DFT results

Rb₂HfCl₂I₄ in C2/m, #12 (-0.5% uniaxial deformation along [100]) was studied in vdW-DF-cx, where its atomic volume equals 36.9 Å3/atom.
Within DFT-r2SCAN, NiCu₂ in P6̄2m, #189 is found to have an atomic volume of 11.2 Å3/atom.
Al₂Ga₄PAs₅ in Pmm2, #25 was studied in DFT-PBEsol, where its theoretical band gap equals 1.06 eV.
ordered Al₁.₅Ga₀.₅O₃ in Cm, #8 was studied in DFT-PBEsol, where its atomic volume equals 9.8 Å3/atom.
Within r2SCAN+rVV10, Si₅C in P3m1, #156 (+1.6% equibiaxial strain in (0001)) is found to have an atomic volume of 17.1 Å3/atom.
Mg5Li in P-62m was studied in vdW-DF3-opt1, where its atomic volume equals 21.8 Å3/atom.
Within SCAN, HfSn₃S₃Se₅ in P3m1, #156 (+1% uniaxial deformation along [112̄0]) is found to have a theoretical band gap of 0.72 eV.
Within DD-r2SCANH, Cs₆Au₂IBr₃ in C2, #5 is found to have a theoretical lowest direct bandgap of 5.214 eV.
Within DFT-r2SCAN, two-layer pseudowollastonite (CaSiO3) in C2/c (+2.4% uniaxial strain along [001], other dimensions held) is found to have a lowest zone-centre optic mode frequency (negative when imaginary) of 71.73 cm^-1, an average ε_∞ of 2.701 and a n_∞ (orientational average) of 1.644. In the lab, unstrained CaSiO3 (pseudowollastonite, C2/c) shows a refractive index of 1.611 (at 589 nm).
Within rMS-RPBEl, hcp Co in P6₃/mmc, #194 (shear strain of +3% between the [11̄00] and [0001] directions) is found to have a magnetic moment of 1.67 μ_B/atom. Experimentally, unstrained Co (P63/mmc) has a saturation moment per atom of 1.72 μB (single crystal, Magnetization curves down to 2.4 K).
Within PET-OMat-S (machine-learned potential), Sc₂InAlN₄ in C2/m, #12 is found to have a G_Hill of 111.5 GPa, a VRH Young's modulus of 280.4 GPa, a Poisson's ratio (Voigt–Reuss–Hill average) of 0.257, a longitudinal sound velocity v_l (polycrystalline) of 7.983 km/s, a polycrystalline shear wave velocity of 4.563 km/s and a θ_D from elastic constants of 675.7 K.
Within DFT-r2SCAN, Zn₃Sn₂SiP₆ in C2, #5 is found to have an average of the 4 shortest interatomic distances from the Sn site of 2.523 Å.
Mg4Ga4PN3 in I4mm was studied in DFT-r2SCAN (remark: doubtful: the cell and its end members may not have kept one structure), where its enthalpy of mixing ΔH_mix from the P4/nmm end members MgGaN and MgGaP equals 107.7 meV per atom.
Ag₂HgGeS₂Te₂ in Fmm2, #42 was studied in DFT-PBEsol, where its atomic volume equals 26.7 Å3/atom.
Within DFT-PBEsol, CsClI₆ in R3̄m, #166 is found to have an average electron effective mass of 0.30 m_e.
Bi₂O₂Te in I4/mmm, #139 (+1.6% equibiaxial strain in (001), other strain components zero) was studied in DFT-r2SCAN, where its lowest zone-centre optic mode frequency (negative when imaginary) equals -42.24 cm^-1.
Within PET-OMat-S (machine-learned potential), HfAuCoZn in F-43m (remark: not the ground state) is found to have a G_Hill of 20.76 GPa, a VRH Young's modulus of 59.39 GPa, a c11 of 147.7 GPa, a c12 of 138.4 GPa, a c44 of 49.17 GPa and a Poisson's ratio (Voigt–Reuss–Hill average) of 0.430.
Within PET-MAD-S 1.6 (machine-learned potential), Cs₂SnZn₂Te₄ in C2/m, #12 is found to have a bulk modulus of 21 GPa.
Al₂H₅F in C2, #5 was studied in DFT-PBEsol, where its bulk modulus equals 33 GPa.
Within DFT (LDA), LuSc₂InGaN₅ in Imm2, #44 is found to have a theoretical band gap of 1.04 eV.
ScRhPtZn in F-43m was studied in LAK, where its atomic volume equals 15.9 Å3/atom.
Within HSE12, AuAgZnIn in F4̄3m, #216 (remark: without LO-TO splitting) is found to have a highest-frequency Γ mode without LO–TO splitting of 134 cm^-1.
CuYIn in P6₃/mmc, #194 was studied in DFT-HSE06, where its theoretical band gap equals 0.00 eV.
VFe4 in I4/mmm was studied in PET-OMat-S (machine-learned potential), where its formation energy equals -0.08 eV/atom.